Calculated properties

formula	space group	system	method	remark	calculated Eg^dir [eV]	measured
Cl6NaNb	-	sheet	HSE06@PBE	-	3.997	-
CdIn4O8Zn	F-43m	+2% (110) biaxial strain	HSE06@PBE	-	2.548	-
MoSe7TeW3	P3m1	+3% uniaxial deformation along [1-100]	r2SCAN meta-GGA	-	0.880	-
Hf2N2S	P63/mmc	-4.5% equibiaxial strain in (0001), other strain components zero	DFT (PBEsol)	-	2.123	-
BiCsO6Zr2	P4/mmm	-	r2SCAN meta-GGA	-	2.938	-
Ga2SeTe	R3m	-1% (0001) biaxial strain	HSE06@PBE	doubtful: the step to a band edge, which was taken from another method's bands, may not hold here	0.906	GaTe0.5Se0.5 (alloy, monoclinic, C2/m): band gap 1.8 eV (nanostructure, photoluminescence)
SrPbF4	P4/nmm	-	HSE06@PBE	-	5.415	-
willemite-II Si3N4	I-43d	at 15 GPa	HSE06@PBE	-	5.859	Si3N4 (c (cubic), Fd-3m) at ambient pressure: band gap 4.8 eV
Bi2Te3	R-3m	-	optB88-vdW	-	0.309	smallest direct gap 0.18 eV
3C-SiC	F-43m	-	DFT (PBEsol)	-	4.443	smallest direct gap 6.0 eV (3C, 298 K)
AlGa5P6	Cm	-	HSE06@PBE	-	2.417	-
Se5Te	C2	+2.4% (001) biaxial strain	HSE06@PBE	-	0.947	-
Ba2NbO6Y	Fm-3m	-	r2SCAN meta-GGA	-	3.457	band gap 3.8 eV (powder, diffuse reflectance)
2H-I2Pb	P-3m1	-	GW (G₀W₀@PBE)	-	3.065	band gap 2.32 eV (298 K, direct)
HfIn2O7Si	Cm	-	HSE06@PBE	-	4.401	-
AlGaO3	R32	-	HSE06@PBE	-	5.973	AlGaO3 (alloy, R-3c): band gap 6.45 eV (film, XPS energy-loss onset)
2H delafossite CuInO2	-	-	HSE03	-	2.372	-
BaF4Sr	P4/nmm	-	GW (G₀W₀@PBE)	-	9.880	-
cubic diamond (C)	-	uniaxial ε_[110] = -1.5%, ε⊥ = 0	r2SCAN meta-GGA	-	5.616	unstrained C (diamond, Fd-3m): smallest direct gap 7.3 eV (298 K)
Cd4SSe2Te	Pm	+1.5% (010) biaxial strain	DFT (PBEsol)	-	0.200	-
Cd4SeTe6Zn3	Cm	-	PBE+D3	-	0.839	-
S2Se2TiZr	-	sheet, +2% uniaxial strain along the shortest lattice vector	DFT (PBE)	doubtful: the gap is so narrow that the bands may be crossed or inverted	0.210	-
O2Si	Fddd	+1% equibiaxial strain in (001), other strain components zero	r2SCAN meta-GGA	-	6.192	unstrained O2Si (P42/mnm): optical gap 8.75 eV (single crystal, 290 K, optical absorption threshold)
SiGe	P-3m1	-3% uniaxial strain along [0001]	B3LYP	-	1.368	-
rock-salt PbSe	Fm-3m	-	GW (G₀W₀@PBE)	-	0.486	smallest direct gap 0.29 eV (rocksalt, 300 K)
SiSn	R3m	-	PBE0	-	1.563	-
Zn4SSe3	P-6m2	-	HSE06 hybrid DFT	-	1.694	-
Hf2Mg3O7	Cmc21	+1.5% (001) biaxial strain	vdW-DF-C09	-	4.220	-
Ge4Si3Sn	Pmm2	-	DFT (PBEsol)	-	0.258	-
zinc-blende AlP	F-43m	external pressure of 6 GPa	WC	-	3.563	AlP (cubic, F-43m) at ambient pressure: smallest direct gap 3.6 eV (4.2 K, at Γ point)
Li2NbO6Ta	R3	-	WC	-	3.560	-
Ti3SiO8	C2/m	-	DFT-LDA	-	1.416	-